First-principles data

Crystal & Space group & Case & Theory & Remark & Result & measured \\
\hline
NiPt$_2$ & Cmmm, no. 65 & - & LDA (VWN) & - & computed band gap 0.00 eV & - \\
M'-lutetium orthotantalate & - & +1% (100) biaxial strain & DFT (r2SCAN) & - & electron effective mass 2.04 m_e & - \\
Pb2Mg2SSe3 & P4mm & at 6 GPa & DFT (r2SCAN) & - & computed band gap 1.19 eV & - \\
cubic double perovskite CrNbO$_6$Sr$_2$ & - & FM ordering & DFT (PBEsol) & - & computed band gap 0.32 eV & CrNbO6Sr2 (Fm-3m): band gap 2.36 eV (diffuse reflectance) \\
C$_{10}$H$_8$Br$_2$I$_2$N$_2$Pd & P-1, no. 2 & - & rVV10 & - & lowest optical phonon at the zone centre (negative if imaginary) 31.80 cm⁻¹ & - \\
In$_4$Ni$_3$PtSr$_4$ & Pm, no. 6 & - & MACE-MPA-0 (machine-learned potential) & - & shear modulus (Hill average) 22.67 GPa; Young's modulus (Hill average) 58.61 GPa; Poisson's ratio (Hill average) 0.293; longitudinal speed of sound in a polycrystal 3.388 km/s; transverse speed of sound in a polycrystal 1.834 km/s; elastic Debye temperature 210.5 K & - \\
ordered MoS$_{0.5}$Se$_{1.5}$ & Cm, no. 8 & - & PET-OMAD-S+D3(BJ) (machine-learned potential) & - & volume 18.0 Å³/atom & - \\
PbH3BrClF & Pnma & - & r2SCAN+rVV10 & - & electron effective mass 1.63 m_e & - \\
Co$_4$NiRh$_3$ & P4mm, no. 99 & -2.25% uniaxial deformation along [110], cell otherwise fixed & MACE-MPA-0 (machine-learned potential) & - & energy relative to the unstrained cell 6.745 meV/atom; uniaxial stress, positive in tension -8.038 GPa & - \\
PtY$_3$Zn$_2$ & P-3m1, no. 164 & - & vdW-DF & - & density of states within about 0.2 eV of the Fermi level 0.599 states/eV per atom & - \\
AlB$_2$Ga$_2$N$_5$ & Imm2, no. 44 & +3.6% [010]/[001] shear strain & DFT-LDA & doubtful & electron effective mass 0.45 m_e & - \\
CGe$_3$Si$_3$Sn & P3m1, no. 156 & - & DFT (r2SCAN) & - & formation energy 0.21 eV/atom & - \\
NO$_2$SrTa & Pmc2$_1$, no. 26 & [010] axis strained uniaxially by +1% & hybrid DFT (HSE06) & - & onset of strong absorption (10 per μm) 3.950 eV; reflectance at 589 nm 16.84 %; refractive index at 589 nm 2.392; extinction coefficient at 589 nm 0.000; refractive index at 193 nm 2.244; extinction coefficient at 193 nm 0.963 & - \\
Ca$_4$MgSe$_6$Sr & C2/m, no. 12 & - & DSH & - & computed smallest direct gap 4.053 eV; median energy of the optical transitions 7.421 eV & - \\
BiCu$_3$In$_2$ & Amm2, no. 38 & at 10 gigapascals & DFT (r2SCAN) & - & density of states within about 0.2 eV of the Fermi level 0.306 states/eV per atom & - \\
LuZr$_8$ & P6/mmm, no. 191 & - & DFT (PBEsol) & - & lowest optical phonon at the zone centre (negative if imaginary) 81.58 cm⁻¹ & - \\
BaP$_{10}$Si$_7$ & P1, no. 1 & +1.6% (001) biaxial strain & PBE0 & - & computed band gap 2.12 eV & - \\
CrNiSb$_2$ & P6$_3$/mmc, no. 194 & - & MACE-MPA-0 (machine-learned potential) & not the ground state & volume 19.9 Å³/atom & - \\
Ba$_2$La$_2$S$_5$ & Ima2, no. 46 & - & hybrid DFT (HSE06) & - & computed band gap 3.07 eV & - \\
CdGa$_2$Hf & P4/mmm, no. 123 & - & MACE-MPA-0 (machine-learned potential) & - & volume 18.3 Å³/atom & - \\
Ag$_2$Au & Immm, no. 71 & - & RPA@r2SCAN & doubtful: it includes the strain energy of another functional's geometry & formation energy -0.05 eV/atom & - \\
Mg2CdPbSeTe3 & Pm & - & r2SCANh & - & computed band gap 1.95 eV & - \\
CsScH2P2O8 & P21/c & +4.5% uniaxial strain along [100], other dimensions held & r2SCAN+D3(BJ) & - & static dielectric constant 8.5 & - \\
EuMg$_5$ & P6/mmm, no. 191 & - & DFT (PBEsol) & - & volume 26.3 Å³/atom & EuMg5 (P63/mmc): volume 28.07 Å³/atom (diffraction) \\
BaSr3O3 & Imm2 & +0.5% biaxial strain in the (001) plane & BEEF-vdW & - & hole mass (harmonic mean over directions) 0.564 m_e & - \\
HfMoPdTi & P4mm, no. 99 & +2.4% (001) biaxial strain & DFT (r2SCAN) & - & density of states within about 0.2 eV of the Fermi level 0.686 states/eV per atom; mean Fermi velocity 3.872 10⁵ m/s; energy relative to the unstrained cell 18.45 meV/atom; mean in-plane stress, positive in tension 7.155 GPa & - \\
Ca2ReO4 & I4/mmm & on the lattice of Ca2MnO4 & r2SCAN+SOC & - & density of states within about 0.2 eV of the Fermi level 0.220 states/eV per atom & - \\
CoPd$_3$ & Pmmn, no. 59 & 90° spin spiral & AM05 & - & magnetic moment 0.00 μB/atom & CoPd3 (alloy, Fm-3m): saturation moment per atom 0.85 μB (magnetic induction) \\
PoZr & P6$_3$/mmc, no. 194 & [1-100] axis strained uniaxially by +1.5% & DFT (PBEsol) & - & volume 25.3 Å³/atom & unstrained PoZr (P63/mmc): volume 24.30 Å³/atom (diffraction) \\
LaLuBi2 & P4/mmm & - & DFT (r2SCAN) & - & density of states within about 0.2 eV of the Fermi level 0.090 states/eV per atom; shear modulus (Hill average) 33.24 GPa; Young's modulus (Hill average) 82.81 GPa; elastic constant C11 96.13 GPa; elastic constant C12 50.52 GPa; elastic constant C13 15.89 GPa & - \\
Br$_3$Cl$_4$Cs$_4$ISr$_2$ & Amm2, no. 38 & - & DFT (r2SCAN) & - & volume 42.4 Å³/atom & - \\
CGe$_2$Si & P3m1, no. 156 & - & r2SCAN+rVV10 & - & density 4.330 g/cm³; mean distance to the nearest neighbour 2.141 Å; lattice constant a 3.708 Å; lattice constant c 11.94 Å; mean distance from the Si site to its 4 nearest neighbours 2.319 Å & - \\